CoNiCu2 (Pmm2) by EAM (force field) → lowest optical-branch frequency at the BZ center (negative for an imaginary mode) 117.7 cm^-1
hcp Cu, [11-20] axis strained uniaxially by +3% by MACE-MPA-0 (machine-learned potential) → lowest optical-branch frequency at the BZ center (negative for an imaginary mode) 98.06 cm^-1
cassiterite (SnO2), (110) plane strained biaxially by +1% by DFT (r2SCAN) → lowest optical-branch frequency at the BZ center (negative for an imaginary mode) 130.2 cm^-1
LiPO3 (R-3c) by DFT (PBEsol) → lowest optical-branch frequency at the BZ center (negative for an imaginary mode) 128.1 cm^-1, ε∞ (isotropic average) 2.957, n∞ (orientational average) 1.720, signed birefringence (nε − nω) -0.096
AgO4I (I-42m), (001) plane strained biaxially by -0.5% by PBE+D3(BJ) → lowest optical-branch frequency at the BZ center (negative for an imaginary mode) 71.86 cm^-1
Si2CGe (P3m1), [0001] axis strained uniaxially by -1.2% by PET-OMat-S (machine-learned potential) → lowest optical-branch frequency at the BZ center (negative for an imaginary mode) 130.7 cm^-1
K2TaVO6 (P4/mmm), lattice parameters set to K2TaNbO6 values by DFT (PBE) → lowest optical-branch frequency at the BZ center (negative for an imaginary mode) -591.3 cm^-1
KCdSb (P4/nmm), +3% biaxial strain in the (001) plane by WC → lowest optical-branch frequency at the BZ center (negative for an imaginary mode) 38.93 cm^-1
ZnTe, (001) plane strained biaxially by +2.4% by DFT (LDA) → lowest optical-branch frequency at the BZ center (negative for an imaginary mode) 185.4 cm^-1
tetragonal perovskite BaTiO3 by optB88-vdW → lowest optical-branch frequency at the BZ center (negative for an imaginary mode) -144.5 cm^-1
InAuSb2 (P3m1) by DFT (PBEsol) → lowest optical-branch frequency at the BZ center (negative for an imaginary mode) 25.08 cm^-1
Rb2SnO2 (P212121), -0.5% biaxial strain in the (001) plane by DFT (PBE) → lowest optical-branch frequency at the BZ center (negative for an imaginary mode) 27.90 cm^-1
MgZn2 (Fd-3m), on the lattice of MgCu2 by SevenNet-0 (machine-learned potential) → lowest optical-branch frequency at the BZ center (negative for an imaginary mode) 80.55 cm^-1
WTeCrMoSe12 (P4) by PET-OMAD-S (machine-learned potential) → lowest optical-branch frequency at the BZ center (negative for an imaginary mode) -38.33 cm^-1
dhcp Mg by CHGNet 0.3.0 (machine-learned potential) → lowest optical-branch frequency at the BZ center (negative for an imaginary mode) 59.56 cm^-1
rhombohedral SbI3 (R-3) by PBE+D3(BJ) → lowest optical-branch frequency at the BZ center (negative for an imaginary mode) 36.09 cm^-1, ε∞ (isotropic average) 7.598, n∞ (orientational average) 2.756, signed birefringence (nε − nω) -0.337 [expt.: electronic permittivity 4.4 (along c), refractive index 2.78 (at 589 nm, 298 K), size of the birefringence 0.46 (single crystal, at 700 nm, 295 K, uniaxial negative)]
Hg2SeTe (R3m) by DFT (r2SCAN) → lowest optical-branch frequency at the BZ center (negative for an imaginary mode) 17.53 cm^-1
LuSi2TaO8 (I-4m2), lattice parameters set to LaSi2TaO8 values by DFT (PBEsol) → lowest optical-branch frequency at the BZ center (negative for an imaginary mode) 138.3 cm^-1
TaW (Cmmm) by PET-OMat-S (machine-learned potential) → lowest optical-branch frequency at the BZ center (negative for an imaginary mode) 129.4 cm^-1
GaBP2 (R3m), -4.5% biaxial (0001) strain at constant perpendicular cell length by PET-OMat-S+D3(BJ) (machine-learned potential) → lowest optical-branch frequency at the BZ center (negative for an imaginary mode) 117.9 cm^-1
Cs4Au6S5 (P31m), ε = +1.5% along [0001], all other strain components zero by DFT (r2SCAN) → lowest optical-branch frequency at the BZ center (negative for an imaginary mode) 22.99 cm^-1, ε∞ (isotropic average) 4.078, n∞ (orientational average) 2.019, signed birefringence (nε − nω) -0.253
GeSiO4 (P2) by DFT (r2SCAN) → lowest optical-branch frequency at the BZ center (negative for an imaginary mode) 65.19 cm^-1, ε∞ (isotropic average) 2.637, n∞ (orientational average) 1.624
NbP (I4_1md), (100) plane strained biaxially by +1.5% by PET-MAD-S 1.6 (machine-learned potential) → lowest optical-branch frequency at the BZ center (negative for an imaginary mode) 169.6 cm^-1
WMo2Si6 (C222), [100] axis strained uniaxially by +1% by PET-MAD-S 1.6 (machine-learned potential) → lowest optical-branch frequency at the BZ center (negative for an imaginary mode) 162.9 cm^-1